DFT results

DFT (PBEsol) predicts that PtRhMo₂ in Pmm2 has a D(E) averaged from about 0.2 eV below to about 0.2 eV above EF of 0.863 states/eV per atom. PW91 predicts that A7 antimony (+1.5% biaxial strain in the (0001) plane) (remark: doubtful) has a D(E) averaged from about 0.2 eV below to about 0.2 eV above EF of 0.080 states/eV per atom. BLYP predicts that InGaSe3 in R-3 (remark: doubtful) has a D(E) averaged from about 0.2 eV below to about 0.2 eV above EF of 0.070 states/eV per atom. DFT (PBE) gives TiZrHf₂Si₄ in Pm a D(E) averaged from about 0.2 eV below to about 0.2 eV above EF of 0.264 states/eV per atom. DFT (PBE) gives Pd₂CaP₂ in I4/mmm (+1% biaxial strain in the (001) plane) a D(E) averaged from about 0.2 eV below to about 0.2 eV above EF of 0.352 states/eV per atom. DFT (LDA) gives ZrHfSe₃Te in P3m1 (+1% biaxial strain in the (0001) plane, other dimensions held) a D(E) averaged from about 0.2 eV below to about 0.2 eV above EF of 0.189 states/eV per atom. DFT (PBE) predicts that TiTaCoAl in Pmmm (+2.25% shear strain between [001] and [100]) has a D(E) averaged from about 0.2 eV below to about 0.2 eV above EF of 1.043 states/eV per atom, a mean magnitude of the group velocity on the Fermi surface of 3.382 10⁵ m/s, a ΔE vs. the undeformed cell of 1.198 meV/atom and a shear stress σs of 1.148 GPa. DFT (PBEsol) gives BiSnF in P-6m2 (on the lattice of SnSbF) a D(E) averaged from about 0.2 eV below to about 0.2 eV above EF of 0.451 states/eV per atom and a mean magnitude of the group velocity on the Fermi surface of 7.512 10⁵ m/s. DFT (LDA) gives NiPtAs in P4/nmm (on the lattice of RhNiAs) a D(E) averaged from about 0.2 eV below to about 0.2 eV above EF of 0.602 states/eV per atom. WC gives MgLiO₂ in P4/mmm (at 10 GPa) a D(E) averaged from about 0.2 eV below to about 0.2 eV above EF of 0.605 states/eV per atom and a mean magnitude of the group velocity on the Fermi surface of 3.177 10⁵ m/s. DFT (PBEsol) predicts that tetrataenite (FeNi) (at 6 GPa) has a D(E) averaged from about 0.2 eV below to about 0.2 eV above EF of 0.634 states/eV per atom, a mean magnitude of the group velocity on the Fermi surface of 4.540 10⁵ m/s, a spin polarisation of the electronic states near the Fermi level of -23.78 % and a largest local spin magnetic moment μ_spin of 2.472 μB. As measured, Fe0.5Ni0.5 (alloy, Fm-3m) at ambient pressure has an ordered moment of 2.6 μB (for Fe, neutron diffraction and magnetometry). DFT (PBEsol) predicts that TiZrHfN₃ in Imm2 (+1.5% biaxial strain in the (001) plane) has a D(E) averaged from about 0.2 eV below to about 0.2 eV above EF of 0.386 states/eV per atom, a ΔE vs. the undeformed cell of 7.926 meV/atom and a ⟨σ∥⟩ (tension positive) of 7.832 GPa. AM05 predicts that MnBi in P63/mmc (-2.25% biaxial strain in the (11-20) plane, other dimensions held) has a D(E) averaged from about 0.2 eV below to about 0.2 eV above EF of 0.568 states/eV per atom, a mean magnitude of the group velocity on the Fermi surface of 4.872 10⁵ m/s, a spin polarisation of the electronic states near the Fermi level of -3.42 %, a largest local spin magnetic moment μ_spin of 3.282 μB, a ΔE vs. the undeformed cell of 11.71 meV/atom and a ⟨σ∥⟩ (tension positive) of -3.908 GPa. Experimentally, MnBi (P63/mmc) has an ordered moment of 3.9 μB (for Mn, at 5 K, by neutron diffraction, on a single crystal). DFT (LDA) predicts that AgPt in P4/mmm has a D(E) averaged from about 0.2 eV below to about 0.2 eV above EF of 0.639 states/eV per atom. PBE+D3(BJ) gives SnVSe₄ in P-3m1 a D(E) averaged from about 0.2 eV below to about 0.2 eV above EF of 0.442 states/eV per atom, a spin polarisation of the electronic states near the Fermi level of 69.42 % and a largest local spin magnetic moment μ_spin of 1.325 μB. LDA (VWN) predicts that WMoIrPt in Pmm2 (-1% uniaxial strain along [001]) has a D(E) averaged from about 0.2 eV below to about 0.2 eV above EF of 0.516 states/eV per atom and a mean magnitude of the group velocity on the Fermi surface of 5.292 10⁵ m/s. DFT (PBE) predicts that CuCo in P-6m2 has a D(E) averaged from about 0.2 eV below to about 0.2 eV above EF of 0.980 states/eV per atom, a mean magnitude of the group velocity on the Fermi surface of 3.282 10⁵ m/s, a spin polarisation of the electronic states near the Fermi level of -66.29 % and a largest local spin magnetic moment μ_spin of 1.686 μB. DFT (r2SCAN) predicts that Pd₂Pt₄Ge₃ in Amm2 (on the lattice of Pt4Ni2Ge3) has a D(E) averaged from about 0.2 eV below to about 0.2 eV above EF of 0.240 states/eV per atom. LAK predicts that Al₂Ti in Cmcm has a D(E) averaged from about 0.2 eV below to about 0.2 eV above EF of 0.637 states/eV per atom. DFT (PBEsol) gives Ta3SiGe4 in P-43m a D(E) averaged from about 0.2 eV below to about 0.2 eV above EF of 0.670 states/eV per atom. DFT (LDA) gives hcp iridium (+1% biaxial strain in the (0001) plane) a D(E) averaged from about 0.2 eV below to about 0.2 eV above EF of 1.159 states/eV per atom and a ⟨σ∥⟩ (tension positive) of 6.791 GPa. DFT (r2SCAN) predicts that rutile niobium dioxide in P4₂/mnm has a D(E) averaged from about 0.2 eV below to about 0.2 eV above EF of 0.487 states/eV per atom. DFT (PBEsol) predicts that Cu₆MoTi in Pmm2 has a D(E) averaged from about 0.2 eV below to about 0.2 eV above EF of 0.437 states/eV per atom. LAK predicts that BiPdCuAg in F-43m has a D(E) averaged from about 0.2 eV below to about 0.2 eV above EF of 0.294 states/eV per atom and a mean magnitude of the group velocity on the Fermi surface of 7.883 10⁵ m/s.